Q: What does optB86b-vdW give for a nanosheet of ordered MoSe0.5Te1.5 (biaxial strain ε∥ = +3%) (remark: doubtful)?
A: The work function φ is 4.73 eV.

Q: What does GGA-PBE give for tetragonal Cs2PbSnCl6 (P4/mmm)?
A: The bulk modulus K is 22 GPa.

Q: What does r²SCAN give for monoclinic SnGeSi4N8 (Pm)?
A: The harmonic average of the effective mass of holes over crystal directions is 1.197 m0.

Task: estimate the r²SCAN result for a sheet of Sb2S3 (on the lattice of Sb2Se3).
Answer: electron affinity 4.52 eV

Task: estimate the GGA-PBE result for pyrochlore Hg2Nb2O7 (+1% (001) biaxial strain).
Answer: calculated minimum vertical band gap 0.989 eV

Q: What does SevenNet-l3i5 (machine-learned potential) give for tetragonal CdFeO2 (P4/mmm) (remark: without LO-TO splitting)?
A: The ω_max(Γ) is 483 cm-1.

Task: estimate the AM05 result for Ni2WSb (Fm-3m).
Answer: electronic density of states near the Fermi level (within about 0.2 eV) 1.242 states/eV per atom, average Fermi velocity 2.528 10⁵ m/s and highest spin moment of any atom 0.002 μ_B

Q: What does GLLB-SC give for tetragonal SrTiO3 (P4mm) (remark: doubtful)?
A: The harmonic average of the effective mass of holes over crystal directions is 1.355 m0.

Q: What does GGA-PBEsol give for tetragonal Ba2FeNbO6 (P4/mmm) (biaxially strained by +2% in the (001) plane, cell otherwise fixed)?
A: The electronic density of states near the Fermi level (within about 0.2 eV) is 0.256 states/eV per atom, the spin polarisation of the electronic states near the Fermi level is -44.10 %, the highest spin moment of any atom is 3.492 μ_B, the energy difference ΔE with respect to the unstrained lattice is 11.71 meV/atom and the average in-plane stress (σxx + σyy)/2 (tensile > 0) is 6.969 GPa.

Q: What does GGA-PBE give for Pb2ZrSnO6 (I4mm)?
A: The CBM effective mass is 0.32 m0.

Q: What does GGA-PBEsol give for orthorhombic SiO2 (Pna2_1) (+3.6% uniaxial strain parallel to [010])?
A: The average transverse strain is 0.258 %.

Task: estimate the GW (G0W0 from PBE) result for monoclinic SnGeSi2O8 (Pm) (-1% (010) biaxial strain).
Answer: calculated band gap 4.22 eV

Task: estimate the r²SCAN result for CuPt-ordered InP0.5As0.5 (R3m) (+0.5% uniaxial strain parallel to [0001]).
Answer: energy difference ΔE with respect to the unstrained lattice 0.213 meV/atom and longitudinal stress in uniaxial tension (+) or compression (−) 0.513 GPa

Task: estimate the GGA-PBE result for orthorhombic ordered Na0.5Li0.5C (Imm2) (+2% (010) biaxial strain) (remark: without LO-TO splitting).
Answer: ω_max(Γ) 1874 cm-1

Task: estimate the PBE+D3(BJ) result for monoclinic ZrCl4 (P2/c) (-2% uniaxial strain parallel to [100]) (remark: doubtful).
Answer: CBM effective mass 3.22 m0

Q: What does SevenNet-0 (machine-learned potential) give for trigonal In2GaAlSb4 (P3m1)?
A: The elastic modulus C44 is 12.68 GPa.

Q: What does GGA-PBEsol give for monoclinic KNaH2O2 (Pm)?
A: The crystallographic density Dx is 2.022 g/cm³, the average nearest-neighbor distance is 1.461 Å, the a is 3.875 Å, the lattice constant b is 3.833 Å, the lattice parameter c is 5.527 Å and the β (conventional cell) is 106.0 °.

Task: estimate the GGA-PBE result for GdY2O4Cl (P4/mmm) (at 3 GPa).
Answer: atomic volume 16.6 Å^3/atom

Q: What does r²SCAN give for cubic Ru2Ni (Fm-3m)?
A: The calculated band gap is 0.00 eV.

Q: What does HSE03 give for tetragonal LuSc4N5 (I4/m)?
A: The calculated band gap is 0.66 eV.

Q: What does GGA-PBE give for monoclinic GeSi2N4 (Pm) (+0.5% uniaxial strain parallel to [010])?
A: The maximum first-shell bond length around germanium is 1.866 Å and the average transverse strain is -0.092 %.

Q: What does GGA-PBEsol give for trigonal ordered Ga0.5Al0.5Bi (P3m1) (-4.5% uniaxial strain parallel to [0001])?
A: The average transverse strain is 1.034 %.

Task: estimate the MACE-MPA-0 (machine-learned potential) result for HfZrTi2S8 (Cmm2).
Answer: atomic volume 21.3 Å^3/atom

Q: What does EAM (force field) give for CoPd (Cmmm) (-1% uniaxial strain along [001])?
A: The atomic volume is 13.2 Å^3/atom.

Q: What does GGA-PBEsol give for monoclinic Ni4Cd3Ge3 (P2/m) (under 20 GPa)?
A: The electronic density of states near the Fermi level (within about 0.2 eV) is 0.308 states/eV per atom.

Q: What does GGA-PBEsol give for Zr4Si3Ge (P2/m)?
A: The average nearest-neighbor distance at the 12-coordinate Zr site is 2.973 Å.

Task: estimate the GGA-PBE result for Cd3Hg2Te5 (R3m) (+1% biaxial strain in the (100) plane).
Answer: energy difference ΔE with respect to the unstrained lattice 0.980 meV/atom and average in-plane stress (σxx + σyy)/2 (tensile > 0) 0.538 GPa

Task: estimate the LAK result for monoclinic FeTaO4 (P2/c) (remark: doubtful: it includes the strain energy of another functional's geometry).
Answer: relative energy vs. the P21/c polymorph -41.69 meV/atom

Q: What does HSE06@PBE give for HfSe2 (P21/c)?
A: The calculated band gap is 1.25 eV.
In experiments on HfSe2 (P-3m1), the band gap is 1.13 eV.

Q: What does DFT-LDA give for D022-TiGa3 (I4/mmm) (+1.6% biaxial strain in the (100) plane, other dimensions held)?
A: The calculated band gap is 0.00 eV.
Experimentally, unstrained TiGa3 (tetragonal, I4/mmm) has a band gap of 0 eV (a metal, no gap).

Q: What does GGA-PBEsol give for cubic BaNbO3 (Pm-3m) (under 20 GPa)?
A: The atomic volume is 12.4 Å^3/atom.
In the lab, BaNbO3 (Pm-3m) at ambient pressure shows a volume of 13.18 Å³/atom (diffraction).

Task: estimate the RPBE result for rhombohedral LaBiGa2O6 (R32).
Answer: calculated band gap 2.29 eV